First-principles data

optB88-vdW run on monoclinic RuO4 (No. 15) finished: calculated smallest direct gap = 2.372 eV
DD-PBE0 run on tetragonal Ga2Se2Te (No. 109), +1% biaxial strain in (100), no Poisson relaxation finished: calculated smallest direct gap = 2.532 eV
r2SCAN+D4 run on monoclinic C26H16O2 (No. 14), external pressure of 1.5 GPa finished: calculated smallest direct gap = 1.865 eV
mBJ run on tetragonal Lu2Ba2O5 (No. 123) finished: calculated smallest direct gap = 4.155 eV
HSE run on InAl3PSb3 (Pmm2) finished: calculated smallest direct gap = 1.104 eV
GW (G0W0 from HSE06) run on tetragonal Bi3S3O2 (No. 139), external pressure of 3 GPa finished: calculated smallest direct gap = 0.822 eV
HSE run on triclinic AlInZnSeTe3 (No. 1) finished: calculated smallest direct gap = 1.982 eV
HSE run on scheelite-type VLuO4 (No. 88), -2.4% equibiaxial strain in (110) finished: calculated smallest direct gap = 3.986 eV; vs measured: unstrained VLuO4 (I41/amd): band gap 3.76 eV (optical absorption)
evGW@r2SCAN run on monoclinic Ga3AlS4Cl4 (No. 8) finished: calculated smallest direct gap = 6.246 eV
HSE06+D3 run on triclinic C18H14O2Se2 (No. 2) finished: calculated smallest direct gap = 1.700 eV, hole eff. mass (directional harmonic avg.) = 1.664 mₑ
DSH run on hexagonal CdBrI (No. 186), external pressure of 4 GPa finished: calculated smallest direct gap = 3.671 eV
r2SCAN+D3(BJ) run on trigonal Bi4As2Se3 (No. 164), uniaxial [1-100] strain of +0.75% finished: calculated smallest direct gap = 0.488 eV
HSE run on triclinic GaAlP2Te4Se4 (No. 1), uniaxial [100] strain of +1% finished: calculated smallest direct gap = 1.504 eV, total energy per atom referenced to zero strain = 0.391 meV/atom, uniaxial stress (tension positive) = 0.411 GPa
optPBE-vdW run on tetragonal ZnPbSe2 (No. 122) finished: calculated smallest direct gap = 1.259 eV
GGA-PBEsol run on trigonal ZrSiC2 (No. 156), +1.5% biaxial strain in (0001), no Poisson relaxation finished: calculated smallest direct gap = 0.434 eV
MN12-SX run on rhombohedral Ge2S3H2 (No. 148), +1.5% equibiaxial strain in (0001) finished: calculated smallest direct gap = 3.345 eV